First-principles data

We ran HSE06 on KGa3Al2SnP6 (R3m, No. 160) and found that its average volume per atom is 22.5 Å³ per atom.

We ran r2SCAN+rVV10 on CaBi2O4 (C2/m, No. 12) and found that its average volume per atom is 16.9 Å³ per atom.

We ran r²SCAN on Hf2BeB3 (P-6m2, No. 187) and found that its average volume per atom is 10.5 Å³ per atom.

We ran r2SCAN+rVV10 on AgScSe2 (R-3m, No. 166) and found that its average volume per atom is 21.7 Å³ per atom.

When TaSe (R-3m, No. 166) is calculated with rev-vdW-DF2, the average volume per atom is 20.9 Å³ per atom.

When ZnSb3O8 (Immm, No. 71) is calculated with r²SCAN, the average volume per atom is 11.9 Å³ per atom.

When CaCdSnP2 (R-3m, No. 166) is calculated with r²SCAN, the average volume per atom is 23.6 Å³ per atom.

When AlGeO3 (P21/c) is calculated with HSE06, the average volume per atom is 10.5 Å³ per atom.

We ran r²SCAN on Li2WSiN4 (I-4) and found that its average volume per atom is 11.4 Å³ per atom.

We ran r²SCAN on Li2Zn4O5 (I-4, No. 82) and found that its average volume per atom is 10.8 Å³ per atom.

We ran r²SCAN on CuGe2P3 (Imm2, No. 44) and found that its average volume per atom is 19.1 Å³ per atom.

When Ba3AuSn33 (R3m, No. 160) is calculated with r²SCAN, the average volume per atom is 38.3 Å³ per atom.

We ran HSE06 on Al2SiTe (I-42d, No. 122) and found that its average volume per atom is 26.4 Å³ per atom.

We ran r²SCAN on Sr3LaTiNb3O12 (R-3m) and found that its average volume per atom is 12.9 Å³ per atom.

We ran r²SCAN on LaPtGe2 (Immm, No. 71) and found that its average volume per atom is 20.9 Å³ per atom.

We ran optB88-vdW on AcTa2O6 (P4/mmm, No. 123) and found that its average volume per atom is 14.4 Å³ per atom.

We ran r²SCAN on TaO2 (Pca21, No. 29) and found that its average volume per atom is 10.5 Å³ per atom. In experiments on TaO2 (I41/a), the volume is 11.31 Å³/atom (diffraction).

We ran r2SCAN+rVV10 on Tb5S7 (C2/m, No. 12) and found that its average volume per atom is 22.8 Å³ per atom.

When MgZn2BeS4 (I-42m, No. 121) is calculated with r2SCAN+rVV10, the average volume per atom is 18.7 Å³ per atom.

When GeAs2Se4 (R-3m, No. 166) is calculated with r2SCAN+rVV10, the average volume per atom is 22.7 Å³ per atom.

We ran r²SCAN on HBO2 (Pna21, No. 33) and found that its average volume per atom is 6.9 Å³ per atom. Experimentally, HBO2 (P21/c) has a volume of 8.87 Å³/atom (diffraction).

We ran HSEsol on Mg4As2Te (Fd-3m, No. 227) and found that its average volume per atom is 25.8 Å³ per atom.

We ran r²SCAN on wurtzite BeTe (P63mc) and found that its average volume per atom is 22.7 Å³ per atom.

We ran r²SCAN on Si26BC24N (Pm, No. 6) and found that its average volume per atom is 10.4 Å³ per atom.

When Sc5Zr2AlC6O2 (I4/mmm, No. 139) is calculated with r²SCAN, the average volume per atom is 12.1 Å³ per atom.

We ran r2SCANh on CrKr2F10 (R-3m, No. 166) and found that its average volume per atom is 18.6 Å³ per atom.

When Sc4As3Te (P63/mmc) is calculated with r²SCAN, the average volume per atom is 21.6 Å³ per atom.

We ran r2SCAN+rVV10 on Rh2SiSe3 (Pm) and found that its average volume per atom is 17.9 Å³ per atom.

When orthorhombic Ti3Sn is calculated with r²SCAN, the average volume per atom is 18.0 Å³ per atom.

We ran r²SCAN on Sc2GaAl5 (P4/mmm, No. 123) and found that its average volume per atom is 16.9 Å³ per atom.

We ran r²SCAN on Li2Ca5MgSc4O11 (R3m) and found that its average volume per atom is 12.8 Å³ per atom.

When KOsO3 (R-3) is calculated with r2SCAN+rVV10, the average volume per atom is 14.6 Å³ per atom.